Formula & Space group & Case & Theory & Remark & Result & measured \\
\hline
ZnAgSr2 & P4/mmm & (110) face, 5.4 Å thin film & LDA & - & density of states within about 0.2 eV of the Fermi energy 0.668 states/eV per atom & - \\
PrRu2P2 & I4/mmm & - & GGA-PBEsol & - & lattice parameter a 4.027 angstrom; c 9.651 angstrom & - \\
MnMgCs2Cl6 & I4/mmm & Te at the Cl position, 1 in every 18 substituted & r²SCAN+rVV10 & - & largest local spin magnetic moment μ_spin 4.574 μB & - \\
SiGe3C4 & Amm2 & - & RPA@r²SCAN & - & ΔE_f 0.23 eV atom⁻¹ & - \\
VNb3Te8 & R-3m & 2D sheet, thickness of 2 layers & r²SCAN+D3(BJ) & not the ground state & magnetic moment 0.23 μB per atom & - \\
Bi2OS2 & Cmme & Sb at the S position (4-fold site), 1 in every 12 substituted & HSE06+D3(BJ) & doubtful: a missing or small moment may come from starting with too little spin, or none & computed widest band gap in the vicinity of the Fermi level 0.416 eV; computed energy gap between occupied and unoccupied states 0.000 eV; total spin magnetic moment of the cell 0.000 μB; largest local spin magnetic moment μ_spin 0.000 μB & undoped Bi2OS2 (tetragonal layered, CeOBiS2 type, P4/nmm): band gap 0.99 eV (powder, diffuse reflectance) \\
Rh2Ti & Pnma & (010) face, 8.2 Å thin film & r²SCAN & - & average nearest-neighbour interatomic distance 2.484 angstrom; separation of the film's two opposite outermost atomic planes 6.096 angstrom; minimum nearest-neighbour distance 2.438 angstrom & - \\
RhLaBa2 & P4/nmm & (101) face, 8.0 Å thin film & GGA-PBEsol & - & WF 2.46 eV & - \\
W2Ta3N5 & Amm2 & neutral Ta vacancy (site 3 of 3), 50-atom cell, chemical potentials of the pure elements & SOGGA & doubtful: it includes the strain energy of another functional's geometry & ΔE_f 1.55 eV & - \\
NiMg6O8 & Fm-3m & - & HSE & - & computed widest band gap in the vicinity of the Fermi level 3.197 eV; computed energy gap between occupied and unoccupied states 3.197 eV & - \\
Zn2MgCaSe4 & Amm2 & - & GGA-PBEsol & - & ΔE_f -0.99 eV atom⁻¹ & - \\
PdRb2Br4Cl2 & I4/mmm & - & GGA-PBEsol & - & ΔE_f -1.18 eV atom⁻¹ & - \\
Ga2InBAs4 & Cm & (010) face, 9.8 Å thin film & GGA-PBEsol & - & surface energy σ 0.49 J/m2 & - \\
In2Ir2Sr & P4/nmm & (100) face, 9.0 Å thin film & TASK & - & WF 3.57 eV & - \\
NiS2 & P21/c & 2D sheet, thickness of 4 layers & vdW-DF3-opt2 & - & computed band gap E_g 0.18 eV & bulk NiS2 (Pa-3): band gap 0.27 eV \\
ordered Ba0.0625Sr0.9375 & P4/mmm & neutral Sr vacancy (site 3 of 7), 32-atom host supercell & r²SCAN & - & density of states within about 0.4 eV of the Fermi energy 1.293 states/eV per atom & - \\
C54 TiSi2 & - & Li at the Ti position, 12.5% Li doping & r²SCAN+D3(BJ)-ATM & - & density of states within about 0.4 eV of the Fermi energy 0.361 states/eV per atom & - \\
AlAg7 & Fm-3m & - & r²SCAN & - & lattice parameter a 8.163 angstrom & - \\
Np & P4/nmm & (100) surface, 9.1 Å film & HSE & doubtful: it includes the strain energy of another functional's geometry & surface energy σ 1.63 J/m2 & - \\
InAg4Au & C2/m & - & HSE & - & density of states within about 0.2 eV of the Fermi energy 0.260 states/eV per atom & - \\
LaRhPF & P4/nmm & (100) surface, 5.8 Å film & r²SCAN & - & density of states within about 0.2 eV of the Fermi energy 0.522 states/eV per atom & - \\
Al6Ni4CoIr & I4mm & neutral antisite Ni on the Al sublattice (next to 6 Al, 2 Co, 2 Ir and 4 Ni), 24-atom host supercell & GGA-PBEsol & - & density of states within about 0.4 eV of the Fermi energy 0.601 states/eV per atom & - \\
TlFe2Se2 & I4/mmm & Zn at the Fe position, 1 in every 10 substituted & MGGAC & - & total spin magnetic moment of the cell 31 μB; largest local spin magnetic moment μ_spin 3.249 μB & - \\
K2SrTa2O7 & I4/mmm & - & r²SCAN & - & lattice parameter a 3.985 angstrom; c 21.80 angstrom & a = 3.986, c = 21.785 Å (diffraction) \\